Calculated properties

When Zr2InC in #160 is calculated with PET-MAD-S 1.6 (machine-learned potential), the ΔH_f is -0.84 eV/atom. When InB3SbAs3 in #6 is calculated with HISS (remark: doubtful), the calculated band gap is 0.50 eV. We ran GGA-PBEsol on Hf3Ru3BP2 in P-62m and found that its lowest zone-center optical phonon frequency (negative if imaginary) is 111.0 cm^-1. When SrPt2ZnIn in #119 is calculated with PBEsol+SOC, the calculated band gap is 0.00 eV. We ran PET-OMat-S (machine-learned potential) on CuSn in #191 and found that its mean atomic volume is 19.7 Å³ per atom. When CuSn (P63/mmc) is measured, the volume is 19.33 Å³/atom (diffraction). We ran HSE on full-Heusler MnFe2Si (-0.75% [001] uniaxial strain) (remark: doubtful; without LO-TO splitting) and found that its maximum zone-center phonon frequency (no LO-TO splitting) is 281 cm^-1. When W2TaAl in #131 is calculated with GGA-PBEsol, the phonon-limited in-plane resistivity ρ_ab at 300 K is 60.70 μΩ cm, the ρ_ph(300 K) along c is 42.29 μΩ cm, the electron-phonon coupling strength λ is 0.379 and the average distance an electron travels between collisions at 300 K is 5.985 nm. We ran GGA-PBEsol on LuAl2N3 in #44 (remark: without LO-TO splitting) and found that its maximum zone-center phonon frequency (no LO-TO splitting) is 680 cm^-1. When TiSiC2 in #115 is calculated with PBEsol+DMFT, the calculated band gap is 0.28 eV. We ran HSE on Sn2PbSi in #156 (remark: without LO-TO splitting) and found that its maximum zone-center phonon frequency (no LO-TO splitting) is 413 cm^-1. When Sr2ZnCuO4 in #38 is calculated with HISS, the net magnetic moment μ is 0.12 μB per atom. We ran PET-OMat-S (machine-learned potential) on AgSn3 in #166 (remark: without LO-TO splitting) and found that its maximum zone-center phonon frequency (no LO-TO splitting) is 120 cm^-1.